First-principles data

r2SCAN+U fit to orders, Monte Carlo gives Fe3CrO6 [R32] (transition: Néel) a T_N from exchange constants fitted to spin-configuration energies of 526 K. r2SCAN+U fit to orders, Monte Carlo predicts that cubic rubidium trichloromanganate has a T_N from exchange constants fitted to spin-configuration energies of 91 K. In experiments on it, the Néel temperature is 112.5 K (cubic, high-pressure phase). r2SCAN+rVV10 fit to orders, Monte Carlo gives tetragonal Fe2CuTlSe4 [P4122] (transition: Néel) a T_N from exchange constants fitted to spin-configuration energies of 618 K. r2SCAN+U fit to orders, Monte Carlo gives monoclinic CoNiF6 [C2/m] a T_N from exchange constants fitted to spin-configuration energies of 186 K. r2SCAN+U fit to orders, Monte Carlo gives Mn2CrO6 [P-1] (transition: Néel) a T_N from exchange constants fitted to spin-configuration energies of 144 K. r2SCAN+U+rVV10 fit to orders, Monte Carlo predicts that monoclinic VCrBr4 [C2/c] (transition: Néel) has a T_N from exchange constants fitted to spin-configuration energies of 45 K. r2SCAN+U fit to orders, Monte Carlo gives orthorhombic BiCoO3 (bismuth cobaltate) [Pbcm] (transition: Néel) a T_N from exchange constants fitted to spin-configuration energies of 261 K. In the lab, BiCoO3 (tetragonal perovskite, P4mm) shows a Néel temperature of 470 K (neutron powder diffraction). r2SCAN fit to orders, Monte Carlo predicts that CoF3 [C2/c] (transition: Néel) has a T_N from exchange constants fitted to spin-configuration energies of 427 K. In experiments on CoF3 (perovskite), the Néel temperature is 460 K. r2SCAN fit to orders, Monte Carlo gives KLiMn2P2 [P4/nmm] (transition: Néel) a T_N from exchange constants fitted to spin-configuration energies of 567 K. r2SCAN+U fit to orders, Monte Carlo gives Ba2BiFeO6 [Fm-3m] (transition: Néel) a T_N from exchange constants fitted to spin-configuration energies of 133 K. r2SCAN fit to orders, Monte Carlo gives FeGe2S5 [C2221] (transition: Néel) a T_N from exchange constants fitted to spin-configuration energies of 272 K. PBE+U fit to orders, Monte Carlo predicts that tetragonal MnNiTl2Cl6 [P4/mmm] (transition: Néel) has a T_N from exchange constants fitted to spin-configuration energies of 142 K. r2SCAN+U fit to orders, Monte Carlo predicts that BaNi2F6 [Fm-3m] has a T_N from exchange constants fitted to spin-configuration energies of 199 K. r2SCAN+U fit to orders, Monte Carlo gives orthorhombic PtNi2O4 [Cmmm] (transition: Néel) a T_N from exchange constants fitted to spin-configuration energies of 234 K. r2SCAN+U fit to orders, Monte Carlo gives MnF [I4/mmm] (transition: Néel) a T_N from exchange constants fitted to spin-configuration energies of 115 K. r2SCAN+U fit to orders, Monte Carlo gives trigonal FeCoCsO4 [P312] a T_N from exchange constants fitted to spin-configuration energies of 1376 K. r2SCAN fit to orders, Monte Carlo gives tetragonal FeNbO4 (ferric niobate) [I41md] (transition: Néel) a T_N from exchange constants fitted to spin-configuration energies of 249 K. In experiments on FeNbO4 (monoclinic, P2/c), the Néel temperature is 36.81 K (magnetisation). r2SCAN+U fit to orders, Monte Carlo predicts that CrO [C2/m] (transition: Néel) has a T_N from exchange constants fitted to spin-configuration energies of 397 K. r2SCAN+U fit to orders, Monte Carlo predicts that monoclinic FeCO3 (iron(II) carbonate) [C2/c] has a T_N from exchange constants fitted to spin-configuration energies of 17 K. In the lab, FeCO3 (siderite, R-3c) shows a Néel temperature of -238 °C. r2SCAN+rVV10 fit to orders, Monte Carlo gives KMnAs [P4/nmm] (transition: Néel) a T_N from exchange constants fitted to spin-configuration energies of 521 K. r2SCAN+U fit to orders, Monte Carlo predicts that tetragonal bismuth iron oxide (transition: Néel) has a T_N from exchange constants fitted to spin-configuration energies of 311 K. When BiFeO3 (rhombohedrally distorted perovskite, R3c) is measured, the Néel temperature is 370 °C. r2SCAN+U fit to orders, Monte Carlo predicts that orthorhombic Mn2Sr2O5 [Pbam] has a T_N from exchange constants fitted to spin-configuration energies of 336 K. Experiment gives it a Néel temperature of 375 K (by neutron diffraction, on a powder). r2SCAN+U fit to orders, Monte Carlo predicts that tetragonal Ni2SrF6 [I-42m] (transition: Néel) has a T_N from exchange constants fitted to spin-configuration energies of 168 K. r2SCAN+U fit to orders, Monte Carlo predicts that orthorhombic CrMn2Cl6 [Pnnm] (transition: Néel) has a T_N from exchange constants fitted to spin-configuration energies of 69 K. r2SCAN+U fit to orders, Monte Carlo predicts that rhombohedral WMnMg2O6 [R3] (transition: Néel) has a T_N from exchange constants fitted to spin-configuration energies of 5 K. r2SCAN+U fit to orders, Monte Carlo gives LaAc3Fe4O12 [Pm] (transition: Néel) a T_N from exchange constants fitted to spin-configuration energies of 748 K. r2SCAN+U fit to orders, Monte Carlo gives monoclinic FeCdOCl3 [P2/m] (transition: Néel) a T_N from exchange constants fitted to spin-configuration energies of 349 K. r2SCAN+U fit to orders, Monte Carlo predicts that tetragonal Ni2Mg4SiO8 [I4/mmm] (transition: Néel) has a T_N from exchange constants fitted to spin-configuration energies of 287 K. r2SCAN+U fit to orders, Monte Carlo gives tetragonal UFe2O6 [P42/mnm] (transition: Néel) a T_N from exchange constants fitted to spin-configuration energies of 276 K. r2SCAN+U fit to orders, Monte Carlo predicts that monoclinic NiFeO5As [C2/c] (transition: Néel) has a T_N from exchange constants fitted to spin-configuration energies of 175 K. r2SCAN+U fit to orders, Monte Carlo gives monoclinic VFeCoO5 [C2/c] (transition: Néel) a T_N from exchange constants fitted to spin-configuration energies of 216 K. r2SCAN+U+rVV10 fit to orders, Monte Carlo gives alpha-diiron trioxide [R-3c] (transition: Néel) a T_N from exchange constants fitted to spin-configuration energies of 798 K. When it is measured, the Néel temperature is 960 K (α, canted antiferromagnet).